monoclinic Ga6PS4Sb (C2/m) by DFT (PBE) => electronic DOS in a window of about ±0.4 eV centered on the Fermi energy 0.279 states/eV per atom
YAH (AlO3Y) by optB88-vdW => formation energy -3.62 eV per atom [experiment: AlO3Y (perovskite, Pnma): formation enthalpy = -1813.4 kJ/mol (298 K)]
orthorhombic MgZnO2 (magnesium zinc oxide) (Pmn2_1), +0.8% isotropic strain within the (001) plane by rigid-ion Morse (force field) => V/N 11.9 Å3/atom
monoclinic Ta3Nb2C5 (tantalum niobium carbide) (C2/m), -1% isotropic strain within the (001) plane by DFT (PBEsol) => lattice parameter along the a axis 10.33 Å, unit cell dimension b 3.110 Å, lattice constant c 7.733 Å, volumetric mass density 12.10 g/cm³, average nearest-neighbor distance 2.201 Å, shortest Ta–neighbor distance in the first coordination shell 2.196 Å
trigonal RbAgI2 (rubidium silver iodide) (P-3m1) by DFT (PBEsol) => electron effective mass m* 0.23 m_e
triclinic Br5Cl3HfTi (P1), +1.5% isotropic strain within the (001) plane by PBE+D3(BJ) (remark: doubtful) => directional harmonic mean hole mass ⟨1/m_h*⟩⁻¹ 1.611 m_e
orthorhombic Ag2CdIn intermetallic (Pmm2) by SevenNet-l3i5 (machine-learned potential) => incompressibility 60 GPa
rhombohedral Li4SrP2 (lithium strontium phosphide) (R-3m) by LAK => theoretical band-gap energy 1.69 eV
LaPd2As2 (I4/mmm) by DFT (PBE) => frequency of the lowest Γ-point optical mode (negative values denote imaginary frequencies) 40.14 cm⁻¹
trigonal In2GaSb3 (indium gallium antimonide) (P3m1) by DFT (PBE) => elastic stiffness coefficient c44 19.01 GPa
tetragonal AgAuSn intermetallic (I4mm) by MACE-MPA-0 (machine-learned potential) => incompressibility 72 GPa
rhombohedral NiO3Sb (R3) by DFT (PBE) => shear modulus (VRH average) 54.65 GPa, polycrystalline Young's modulus (Hill) 145.6 GPa, maximum local spin moment 1.442 μ_B, Poisson's ratio (Voigt–Reuss–Hill average) 0.332, longitudinal sound velocity v_l (polycrystalline) 5.857 km/s
Ga5As4Sb (I-4m2) by GFN1-xTB (tight binding) (remark: without LO-TO splitting) => highest phonon wavenumber at q = 0 (without LO–TO splitting) 241 cm⁻¹
trigonal Li2MnF6 (lithium manganese fluoride) (P-31c) by DFT (PBEsol) => volumetric mass density 3.252 g/cm³, average nearest-neighbor distance 1.865 Å, lattice parameter along the a axis 4.930 Å, lattice constant c 8.872 Å, shortest distance between manganese and a neighbouring atom 1.813 Å
rhombohedral BBrN2Sr2 (R-3m), -3% (0001) biaxial strain, out-of-plane dimension fixed by DFT (PBEsol) => average nearest-neighbor distance 2.015 Å, shortest Br–neighbor distance in the first coordination shell 3.183 Å, maximum first-shell Br–neighbour separation r_max 3.183 Å
tetragonal MnRu3 intermetallic (P4/mmm) by DFT (PBE) (remark: doubtful) => electronic DOS in a window of about ±0.2 eV centered on the Fermi energy 1.318 states/eV per atom, avg. Fermi velocity v_F 4.274 10⁵ m/s
monoclinic TiTaW2N4 (titanium tantalum tungsten nitride) (P2/m), under an applied pressure of 2.5 GPa by DFT (PBE) => electronic DOS in a window of about ±0.2 eV centered on the Fermi energy 0.536 states/eV per atom
NbMoSe3Te (P3m1) by PBE+D3(BJ) => formation energy -0.63 eV per atom
tetragonal Ca2TiVO6 (calcium titanium vanadium oxide) (P4/mmm), under an applied pressure of 3 GPa by r2SCAN meta-GGA (remark: doubtful) => maximum local spin moment 0.732 μ_B
In4As3P (P-43m) by PBE+D3(BJ) (remark: doubtful; without LO-TO splitting) => highest phonon wavenumber at q = 0 (without LO–TO splitting) 292 cm⁻¹
tetragonal As2In3P (I-4m2) by r2SCAN0 => theoretical band-gap energy 1.19 eV [experiment: As2In3P (alloy, F-43m): band gap = 0.7 eV (0 K, transmission edge and photoluminescence)]
hexagonal BrCaH (P6_3/mmc), at the lattice parameters of CaHI by SCAN => theoretical band-gap energy 3.79 eV
tetragonal Fe3Ag2Co3Ga2 intermetallic (P4mm) by RPBE => electronic DOS in a window of about ±0.2 eV centered on the Fermi energy 0.591 states/eV per atom, spin polarization around the Fermi energy -43.67 %, maximum local spin moment 2.955 μ_B
monoclinic Ti2Mo3Ni intermetallic (Cm), under an applied pressure of 6 GPa by DFT (PBE) => electronic DOS in a window of about ±0.2 eV centered on the Fermi energy 1.113 states/eV per atom
rhombohedral InGaO3 (indium gallium oxide) (R-3), +1.2% isotropic strain within the (0001) plane by DFT (PBE) => directional harmonic mean hole mass ⟨1/m_h*⟩⁻¹ 2.392 m_e
tetragonal CHf2N (P4/mmm), -2.4% (001) biaxial strain, out-of-plane dimension fixed by DFT (PBEsol) (remark: without LO-TO splitting) => highest phonon wavenumber at q = 0 (without LO–TO splitting) 616 cm⁻¹
rock-salt SnTe, uniaxial strain ε = +0.8% along [110] by DFT-LDA => V/N 30.9 Å3/atom [experiment: unstrained SnTe (Fm-3m): volume = 31.45 Å³/atom (diffraction)]
orthorhombic Ca2F6Mg2O (Pmmn), -1% isotropic strain within the (001) plane by PBE+D3(BJ) => electron effective mass m* 0.51 m_e
Janus SnSSe (P3m1) by GW (G₀W₀@PBE) => theoretical smallest valence-to-conduction band gap at the same k-point 1.806 eV
trigonal MoS2Se2Ti (P3m1) by vdW-DF-cx (remark: doubtful: it includes the strain energy of another functional's geometry) => formation energy -1.02 eV per atom
tetragonal Cr2FeRuN (chromium iron ruthenium nitride) (P4/mmm) by DFT (PBE) => electronic DOS in a window of about ±0.2 eV centered on the Fermi energy 1.192 states/eV per atom
InAl2P3 (P3m1) by GFN1-xTB (tight binding) => V/N 23.1 Å3/atom